Computed values

Pb2TiRuO6 [Pmm2] (-1.6% biaxial strain in the (001) plane) was studied in DFT (PBE) (remark: doubtful: the k-mesh, or the interpolation on it, may be too coarse), where its DOS within ~0.2 eV of EF equals 0.385 states/eV per atom and its spin polarization around the Fermi energy equals 9.62 %.
Within DFT (r2SCAN), trigonal HgCd₅S₆ [P3m1] (under +2.25% shear between [0001] and [11-20]) is found to have an average electron effective mass of 0.13 mₑ.
Within MACE-MPA-0 (machine-learned potential), ScB4N5 [R3m] is found to have a second-order elastic constant C11 of 546.6 GPa, a second-order elastic constant C12 of 172.6 GPa, a second-order elastic constant C13 of 149.3 GPa, a second-order elastic constant C33 of 622.8 GPa and a second-order elastic constant C44 of -294.9 GPa.
Within DFT (r2SCAN), monoclinic dicopper tin trisulfide [Cm] (ordered Imm2 structure) is found to have a configurational energy (Cc ordering taken as zero) of -0.049 meV/atom.
monoclinic TaNb₂TiC₄ [P2/m] (under uniaxial strain of +1.5% in the [100] direction) was studied in DFT (r2SCAN), where its volume equals 11.1 Å3/atom.
rhombohedral Ga₃ScO₆ [R3] was studied in MACE-MPA-0+D3(BJ) (machine-learned potential), where its E_f equals -2.47 eV atom⁻¹.
hexagonal HfTa₃C₂ [P6₃/mmc] (cell parameters taken from Ta₃AlC₂) was studied in DFT (PBEsol), where its DOS within ~0.4 eV of EF equals 0.549 states/eV per atom.
Within DFT-LDA, trigonal Bi₃Te₂Se [P3m1] (under uniaxial strain of -3% in the [1-100] direction) is found to have a volume of 31.1 Å3/atom.
orthorhombic SnPbZrBa₃O₉ [Amm2] was studied in DFT (PBE) (remark: doubtful), where its harmonic mean of the directional hole effective masses equals 1.279 mₑ.
HfSn3S8 [R-3m] was studied in DFT (PBE), where its mass per unit volume equals 4.512 g cm⁻³, its mean nearest-neighbour (NN) spacing equals 2.585 Å, its a-axis lattice constant equals 7.464 Å, its length of lattice vector c equals 18.10 Å and its average nearest-neighbor distance at the 6-coordinate Hf site equals 2.577 Å.
In2NSb [R3m] was studied in PET-MAD-S 1.6 (machine-learned potential), where its volume equals 23.8 Å3/atom.
Ge2SbGaTe5 [P3m1] (-0.8% biaxial strain in the (0001) plane) was studied in DFT-LDA, where its DOS within ~0.2 eV of EF equals 0.307 states/eV per atom.
Within PET-OMat-S (machine-learned potential), orthorhombic W₂Ta₂GeSi₇ [Imm2] is found to have a Voigt–Reuss–Hill shear modulus of 141.7 GPa, a Hill-averaged Young's modulus of 339.2 GPa, a Voigt-Reuss-Hill Poisson ratio ν_VRH of 0.197, an aggregate compressional wave velocity VP of 6.258 km/s, a transverse wave speed cT in a polycrystalline solid of 3.844 km/s and a Debye temperature ΘD from the average sound velocity of 518.9 K.
Within PET-OMAD-S+D3(BJ) (machine-learned potential), trigonal Bi₂Mg₂Sr [P-3m1] is found to have a volume of 29.7 Å3/atom.
CaNi2Ge2 [I4/mmm] was studied in DFT (PBE), where its mass per unit volume equals 5.975 g cm⁻³, its mean nearest-neighbour (NN) spacing equals 2.530 Å, its a-axis lattice constant equals 4.096 Å, its length of lattice vector c equals 10.03 Å and its average nearest-neighbor distance at the 4-coordinate Ni site equals 2.367 Å.
A sheet of molybdenum trioxide (isotropic in-plane strain of +2.4%) was studied in DFT (PBE), where its electron affinity χ equals 6.60 eV.
Within EAM (force field), tetragonal CuCo₂ [I4/mmm] is found to have a volume of 13.7 Å3/atom.
Within r2SCAN+D3(BJ), orthorhombic tungsten ditelluride is found to have a volume of 26.1 Å3/atom.
tetragonal ZnMgO₂ [P4/mmm] (under uniaxial strain of -2.4% in the [110] direction) was studied in DFT (PBE), where its total (electronic + ionic) dielectric constant equals 18.3.
Within DFT (PBE), ZrNb5 [P2/m] (+1.5% uniaxial strain along [010]) is found to have an a-axis lattice constant of 2.927 Å, a b-axis lattice constant of 4.738 Å, a length of lattice vector c of 8.144 Å, a mass per unit volume of 8.171 g cm⁻³, a mean nearest-neighbour (NN) spacing of 2.823 Å and a shortest Zr–neighbor distance in the first coordination shell of 2.927 Å.
Within DFT (PBEsol), HfZrSnSiS8 [Pmmm] is found to have a mass per unit volume of 4.381 g cm⁻³, a mean nearest-neighbour (NN) spacing of 2.426 Å, an a-axis lattice constant of 3.579 Å, a b-axis lattice constant of 8.404 Å, a length of lattice vector c of 8.481 Å and a d_avg (S site to first-shell neighbours) of 2.520 Å.
tetragonal SnGeSi₂N₄ [I-4] was studied in PET-OMat-S (machine-learned potential), where its wavenumber of the lowest-lying optical phonon at the Brillouin zone centre (negative if imaginary) equals -247.2 cm^-1.
tetragonal ReHfBa₂O₆ [P4/mmm] (under +3.38% shear between [110] and [001]) was studied in DFT (PBE), where its mean nearest-neighbour (NN) spacing equals 2.216 Å, its shortest O–neighbor distance in the first coordination shell equals 2.054 Å and its maximum distance from O to its first-shell neighbors equals 2.122 Å.
Experiment gives CrY2SbO7 (pyrochlore, Cr/Sb disordered, Fd-3m) a saturation moment per atom of 0.2355 μB (powder, in a saturating field, SQUID magnetometry). orthorhombic CrY₂SbO₇ [Imma] was studied in PBE+U, where its magnetization M equals 0.27 μB per atom.
Hf3SiO8 [Pmm2] (on the lattice of Hf3TiO8) was studied in DFT (PBEsol) (remark: doubtful), where its harmonic mean of the directional hole effective masses equals 1.128 mₑ.
rhombohedral Al₄C₂Ge [R3m] (at p = 4 GPa) was studied in DFT (PBE), where its volume strain εV equals -3.839 %.
Within DFT (r2SCAN), GeHfO4 [P63mc] is found to have a one-third of the trace of the high-frequency dielectric tensor of 2.213, a static refractive index n(0) averaged over directions of 1.488 and a refractive index difference ne − no of 0.002.
layered LiNiO2 [R-3m] (-0.75% biaxial strain in the (0001) plane) was studied in PW91, where its magnetization M equals 0.25 μB per atom.
tetragonal RuTiSr₂O₆ [I4/m] (-1.6% isotropic strain within the (001) plane) was studied in LAK, where its magnetization M equals 0.20 μB per atom.
high tridymite (silica) (at p = 6 GPa) was studied in DFT (r2SCAN), where its volume strain εV equals -3.495 %.
Within DFT (PBE), tetragonal Ni₆PtMn [P4/mmm] is found to have a mass per unit volume of 10.58 g cm⁻³, a mean nearest-neighbour (NN) spacing of 2.533 Å, an a-axis lattice constant of 3.611 Å, a length of lattice vector c of 7.249 Å and an average nearest-neighbor distance at the 12-coordinate Pt site of 2.578 Å.
PbSi2Ge3 [I-4m2] was studied in DFT-LDA (remark: doubtful), where its DOS within ~0.2 eV of EF equals 0.056 states/eV per atom.